crystal, symmetry, case, measured, method, remark, result
ErTl3 intermetallic, "Pm-3m, #221", -, volume = 25.32 Å³/atom (diffraction), PBEsol, -, volume 26.0 Å³ per atom
Cd2ZnSSe2, "Cmc21, #36", uniaxial [100] strain of +2.4%, -, vdW-DF-cx, -, mean electron mass 0.09 electron masses
Pt3AgRu4 intermetallic, "P2/m, #10", in the Pt3AgCu4 lattice, -, PBEsol, -, density of states within about 0.2 eV of the Fermi level 1.062 states/eV per atom
Y5AgIn4 intermetallic, "P4/mmm, #123", -, -, BLYP, -, density of states within about 0.2 eV of the Fermi level 0.733 states/eV per atom
Ti4CrMoCo2 intermetallic, "P4/mmm, #123", -, -, r²SCAN, -, elastic constant C13 89.95 GPa; elastic constant C33 232.3 GPa; elastic constant C44 73.50 GPa; largest spin moment on one atom 2.495 μB; Poisson's ratio (Hill average) 0.282; longitudinal speed of sound in a polycrystal 5.987 km/s
AuC2N3, "Cmcm, #63", -, -, rev-vdW-DF2, -, volume 14.0 Å³ per atom
Pb2GeMgTe4, "Cmmm, #65", -, -, r²SCAN, -, energy of formation -0.42 eV per atom
FePt3Ni8 intermetallic, "P2/m, #10", biaxially strained by +3% in the (100) plane, -, r²SCAN, -, density of states within about 0.4 eV of the Fermi level 0.977 states/eV per atom; spin polarisation near the Fermi level -67.22 %; largest spin moment on one atom 3.266 μB
LaPt2Ga2, P4/nmm, -, -, PET-OMAD-S (machine-learned potential), without LO-TO splitting, top optical phonon 223 cm⁻¹
C10F8, P21/c, +0.8% uniaxial strain along [010], -, HISS, -, theoretical band gap 4.27 eV
SrO, P63/mmc, "+2% biaxial strain in the (11-20) plane, other dimensions held", "unstrained SrO (Fm-3m): electron mass = 0.77 m_e (polaron, Hall mobility)", PBEsol, -, mean electron mass 0.32 electron masses
Fe3AlGe2, P6/mmm, no spin, -, PBEsol+SOC, -, density of states within about 0.4 eV of the Fermi level 1.554 states/eV per atom; energy relative to the ferromagnetic start 228.7 meV per Fe atom
Hf4Fe4Cu2Rh2AlIn3, Fmm2, +1% biaxial strain in the (001) plane, -, CHGNet 0.3.0 (machine-learned potential), -, volume 15.8 Å³ per atom
HgSbAs, R3m, -, -, optB88-vdW, -, density of states within about 0.2 eV of the Fermi level 0.210 states/eV per atom; mean Fermi velocity 6.142 10⁵ m/s
CoNi3Se4 (cobalt nickel selenide), "P-43m, #215", "under biaxial strain of -1.5% in the (110) plane, other dimensions fixed", -, mBEEF, -, density of states within about 0.2 eV of the Fermi level 0.632 states/eV per atom; spin polarisation near the Fermi level 40.92 %; largest spin moment on one atom 1.445 μB
YTi2Co2 intermetallic, "I4/mmm, #139", -, -, PBEsol, -, density of states within about 0.2 eV of the Fermi level 0.848 states/eV per atom
K2Te5 (potassium telluride), "C2/m, #12", -, -, HSE06, -, volume 38.2 Å³ per atom
Na5Co2S4Br, "I4mm, #107", -, "a = 9.146, c = 6.256 Å (single crystal, 293 K, single-crystal X-ray diffraction)", PBEsol, -, lattice constant a 8.978 Å; lattice constant c 6.086 Å; density 2.986 g/cm³; mean distance to the nearest neighbour 2.540 Å
Ti4Rh4AsP3, "P-43m, #215", -, -, PET-OMAD-S (machine-learned potential), -, volume 15.6 Å³ per atom
Sc2YS, R-3m, -, -, LDA, -, density of states within about 0.2 eV of the Fermi level 1.310 states/eV per atom; mean Fermi velocity 1.813 10⁵ m/s
Np2Rh2Sn intermetallic, "P4/mbm, #127", uniaxial [001] strain of +3%, -, PBEsol, -, net moment 1.32 μB per atom
Cu2HgSiS2TeSe, P1, "-4.5% biaxial strain in the (001) plane, other dimensions held", -, PET-OMAD-S (machine-learned potential), -, "energy relative to the unstrained cell 44.09 meV/atom; mean in-plane stress, positive in tension -7.917 GPa"
ZrPtAl, P-62m, -, -, r²SCAN, -, lattice constant a 6.828 Å; lattice constant c 3.953 Å; density 9.779 g/cm³; mean distance to the nearest neighbour 2.680 Å; shortest distance from Al to its first shell of neighbours 2.603 Å; longest distance from Al to its first shell of neighbours 3.158 Å
Rh2CuGe, Fm-3m, -, -, SevenNet-0 (machine-learned potential), -, energy of formation -0.37 eV per atom
Co4NiVS8 (cobalt nickel vanadium sulfide), "R3m, #160", biaxially strained by +1% in the (0001) plane, -, HSE06, doubtful, net moment 0.21 μB per atom
PbCd2SeTe2, "P3m1, #156", at a pressure of 2 GPa, -, PET-OMAD-S (machine-learned potential), -, volume 33.7 Å³ per atom
InAsS3Se, P1, on the lattice of InPS3Se, -, PBEsol, doubtful, hole mass (harmonic mean over directions) 0.418 m_e
FePdNi intermetallic, "I4mm, #107", -, -, AM05, -, density of states within about 0.2 eV of the Fermi level 0.830 states/eV per atom; mean Fermi velocity 3.705 10⁵ m/s; spin polarisation near the Fermi level -58.51 %; largest spin moment on one atom 2.828 μB
Fe6InGe (iron indium germanide), "P4/mmm, #123", +1.5% [110]/[001] shear strain, -, PBEsol, -, mean distance to the nearest neighbour 2.534 Å; shortest distance from Fe to its first shell of neighbours 2.508 Å; longest distance from Fe to its first shell of neighbours 2.671 Å
Zr3S2Se2Te2, "P3m1, #156", -, -, r2SCAN+D3(BJ), doubtful, lattice constant c 18.90 Å
K2SnHfSe4 (potassium tin hafnium selenide), "P-1, #2", -, -, HSE06, -, theoretical band gap 0.00 eV
CdS (cadmium monosulfide), "R3m, #160", -, CdS (P63mc): band gap = 2.42 eV (bulk), LDA, -, theoretical smallest direct gap 1.208 eV